DFT results

cubic ReAgO<sub>3</sub> (space group Pn-3) / r²SCAN / average volume per atom 13.1 Å³ per atom
monoclinic Pb<sub>3</sub>Li<sub>2</sub>Cl<sub>8</sub> (space group C2/m) / HSEsol / average volume per atom 28.0 Å³ per atom
GaMo4S8 (space group F-43m) / r²SCAN / average volume per atom 18.1 Å³ per atom; vs experiment: volume = 17.77 Å³/atom (diffraction)
trigonal Ti<sub>7</sub>Au<sub>2</sub>N<sub>6</sub> (space group P-3m1) / r²SCAN / average volume per atom 11.1 Å³ per atom
tetragonal bismuth oxybromide (space group P4/nmm) / r²SCAN+D4 / average volume per atom 21.2 Å³ per atom; vs experiment: volume = 20.64 Å³/atom (diffraction)
tetragonal ZrC<sub>2</sub>N<sub>4</sub> (space group P4<sub>2</sub>/mnm) / r²SCAN / average volume per atom 17.5 Å³ per atom
WNi13Pd2Al4 (space group P4/m) / r²SCAN / average volume per atom 11.6 Å³ per atom
Dy6Co2Ga (space group Immm) / r²SCAN / average volume per atom 24.1 Å³ per atom
tetragonal Al<sub>2</sub>ZrGe (space group I4/mmm) / r²SCAN / average volume per atom 17.3 Å³ per atom
tetragonal silver sulfide (space group P4<sub>3</sub>2<sub>1</sub>2) / r²SCAN / average volume per atom 20.3 Å³ per atom; vs experiment: Ag2S (P21/c): volume = 17.97 Å³/atom (diffraction)
tetragonal CrMg<sub>4</sub>N<sub>4</sub>Se (space group I-4) / r²SCAN+rVV10 / average volume per atom 13.7 Å³ per atom
trigonal Ac<sub>2</sub>KSbTe<sub>2</sub> (space group P-3m1) / r²SCAN+rVV10 / average volume per atom 40.1 Å³ per atom
rhombohedral Zr<sub>2</sub>N<sub>3</sub>H<sub>2</sub> (space group R-3m) / r²SCAN+D4 / average volume per atom 10.4 Å³ per atom
orthorhombic Ba<sub>3</sub>Ge<sub>2</sub>Si<sub>2</sub>Se (space group Pnma) / r²SCAN / average volume per atom 32.2 Å³ per atom
trigonal tantalum hemicarbide (space group P-3m1) / r²SCAN / average volume per atom 13.9 Å³ per atom
orthorhombic LiNaTe (space group Pnma) / optB86b-vdW / average volume per atom 24.3 Å³ per atom; vs experiment: volume = 25.07 Å³/atom (diffraction)
KYHgTe3 (space group Cmcm) / r²SCAN+rVV10 / average volume per atom 33.5 Å³ per atom
Ba$_2$CeNbN$_4$ (space group P4mm, no. 99) / r²SCAN / average volume per atom 19.0 Å³ per atom
La2O3 (space group C2/m) / r²SCAN / average volume per atom 19.8 Å³ per atom; vs experiment: La2O3 (Ia-3): volume = 18.62 Å³/atom (diffraction)
cubic CuScSb (space group F-43m) / r²SCAN / average volume per atom 19.8 Å³ per atom
cubic beryllium nitride (space group Pn-3m) / r²SCAN / average volume per atom 6.7 Å³ per atom; vs experiment: Be3N2 (Ia-3): volume = 6.75 Å³/atom (diffraction)
rhombohedral AlGaO<sub>3</sub> (space group R32) / HSE / average volume per atom 9.0 Å³ per atom
orthorhombic lithium orthotantalate (space group Pmn2<sub>1</sub>) / r²SCAN / average volume per atom 11.2 Å³ per atom; vs experiment: Li3TaO4 (C2/c): volume = 9.43 Å³/atom (293 K, diffraction)
TlAuS2 (space group P4212) / r²SCAN / average volume per atom 25.4 Å³ per atom